Crystal; Space group; System; Functional; V/N [A^3/atom]; expt.
CsAsF6 (cesium hexafluoroarsenate); No. 216; -; DFT-HSE06; 24.5; -
Lu2FeS4; No. 141; -; DFT-r2SCAN; 22.5; Lu2FeS4 (Fd-3m): volume = 22.54 Å³/atom (diffraction)
Y2MgNi2; No. 127; -; r2SCAN+rVV10; 20.0; -
V3AsTe3; No. 176; -; DFT-r2SCAN; 24.3; -
Ba2Er2Se3S2; No. 36; -; DFT-PBE; 29.4; -
NaCa2Fe2O5; C2; -; PBE+U; 12.1; -
SrGeTeO6; No. 149; -; r2SCAN+rVV10; 13.3; volume = 13.34 Å³/atom (diffraction)
Ti5ReSi4; No. 83; -; DFT-r2SCAN; 14.7; -
Li2VO3Cl; P21/m; -; r2SCAN+rVV10; 13.1; -
orthorhombic BaF2; Pnma; -; r2SCAN+rVV10; 17.5; BaF2 (Fm-3m): volume = 19.86 Å³/atom (diffraction)
Ba2Rh9Cd2Zn6; R-3m; -; DFT-r2SCAN; 17.2; -
KAgFeSe2; Cccm; -; DFT-r2SCAN; 24.4; -
TbCrO4 (terbium chromate(V)); No. 36; -; r2SCAN+U; 11.3; TbCrO4 (I41/amd): volume = 13.48 Å³/atom (diffraction)
AgGaSiSe4; No. 82; -; r2SCAN+rVV10; 24.9; -
DyMgPd2; No. 225; -; DFT-r2SCAN; 18.8; -
Rb3Cr4F12; No. 1; -; r2SCAN+U; 14.8; -
C14 CrBe2; -; -; DFT-r2SCAN; 9.5; -
Ca3MnN3H; No. 176; -; DFT-r2SCAN; 13.9; -
K2LaIO6; No. 225; -; DFT-PBE; 15.8; -
VTeSe; No. 11; -; DFT-r2SCAN; 23.9; -
FeNbO4 (iron(III) niobate); No. 12; -; r2SCAN+U; 12.8; volume = 12.11 Å³/atom (diffraction)
Ba2VSi2O7I; No. 100; -; r2SCAN+U; 16.1; -
SrCuAlS3; Cmcm; -; r2SCAN+rVV10; 18.6; -
Hf2Ir2Sn; P3m1; -; DFT-PBE; 20.0; -
Ra2BaUO6; No. 1; -; DFT-PBEsol; 20.6; -
Mn2NiAl; No. 51; -; r2SCAN+rVV10; 12.9; -
Li4CuCl5; No. 12; -; DFT-r2SCAN; 16.7; -
TlGdS2; No. 166; -; r2SCAN+rVV10; 26.3; -
Tl4GeTe4; No. 114; spin-unpolarized; r2SCAN+rVV10; 36.9; -
W4NiB4H; No. 71; -; DFT-r2SCAN; 9.5; -
BaYCuS3; No. 63; -; r2SCAN+rVV10; 22.8; -
MgZr5V4F30; R-3; -; r2SCAN+U; 16.4; -